Computed values

Formula & Space group & System & observed & Functional & Remark & Result \\
\hline
Sr2Mg6Sn3 & P-62m & (10-10) surface, 22.4 Å film & - & DFT-PBEsol & - & surface energy σ 0.6 J/m^2 \\
ordered AgCl$_{0.5}$Br$_{0.5}$ & Fmm2 & - & - & DFT-PBEsol & - & cell volume per atom 30 Å³ per atom \\
ordered TaW$_{0.5}$Mo$_{0.5}$Se$_{4}$ & P1 & Sb on the Se site (site 7 of 8), 1/16 substitution & - & DFT-HSE06 & doubtful: the cells may differ in a second way, such as a distortion that only some of them made, so their differences needn't come from the stated change & D(E) averaged from about 0.4 eV below to about 0.4 eV above E$_{F}$ 0.305 states/eV per atom \\
ordered Ga$_{0.625}$Al$_{0.375}$As$_{0.75}$Sb$_{0.25}$ & Pm & Sn on the Sb site (next to 1 Al and 3 Ga), 1/4 substitution & - & DFT-PBEsol & doubtful & substitution energy E$_{sub}$ 0.7 eV \\
Ge1 In1 Te2 & R$\bar{3}$m & - & - & DFT-r2SCAN & - & E$_{f}$ -0.2 eV/atom \\
Bi4 Ni1 Pt1 Ru2 Ti4 & I$\bar{4}$ & - & - & HSE12 & - & theoretical electronic band gap 1.1 eV \\
Pt3 S4 Se4 Sn1 & Cm & - & - & r2SCAN+D3(BJ) & - & hole eff. mass (directional harmonic avg.) 0.890 m₀ \\
platinum(IV) sulfide & P6$_{3}$mc & isolated sheet, 2 layers thick & PtS2 (1T layered, P-3m1): band gap 1.03 eV (few layers, film, 3.8 nm, 77 K, STS) & HSE06+D3(BJ) & - & theoretical electronic band gap 1.9 eV \\